compound	symmetry	system	functional	remark	result	experiment
rock-salt hafnium nitride	-	hafnium-site magnesium, 1 in 27	r²SCAN	-	a-axis length 4.520 Å; mean distance between the dopant and its 6 nearest neighbours 2.233 Å; ΔV_atom/V_atom -0.346 %	-
BaSrLa2Co4O10	I4/mmm, no. 139	-	r²SCAN	doubtful: the cells may be in different spin or electronic states, so their differences needn't come from the stated change	atomic volume 13 Å³/atom	-
La2Ir3AgSb4	C222, no. 21	antimony-site tin (site 3 of 3), 1 in 12	r2SCAN+SOC	-	DOS near E_F (about ±0.4 eV) 0.466 states/eV per atom	-
Ge5Si9C2	Pm, no. 6	silicon-site aluminum (site 4 of 9), 1 in 18	PBEsol	-	substitutional energy 0.8 eV	-
Pd2CuSn	P4/mmm, no. 123	neutral vacancy on the tin sublattice, 32-atom cell, from the pure elements	optB88-vdW	doubtful: it includes the strain energy of another functional's geometry	E_f 1.2 eV	-
YCo2Ge2	P4/nmm	(100) surface, 4.0 Å film	HSE06	-	vacuum work function 4.1 eV	-
wurtz-stannite Li2CdGeS4	-	-	HSE06	-	a-axis length 7.778 Å; b-axis lattice constant 6.864 Å; c-axis lattice parameter 6.405 Å; D_calc 3.178 g/cm^3; average nearest-neighbour interatomic distance 2.302 Å; minimum interatomic distance 2.216 Å	a = 7.737, b = 6.85, c = 6.369 Å (296 K, diffraction, on the paper's own axes)
Mg14InGa	P4/mmm, no. 123	neutral vacancy on the magnesium sublattice (site 3 of 5), 64-atom cell	LDA	doubtful	DOS near E_F (about ±0.4 eV) 0.359 states/eV per atom	-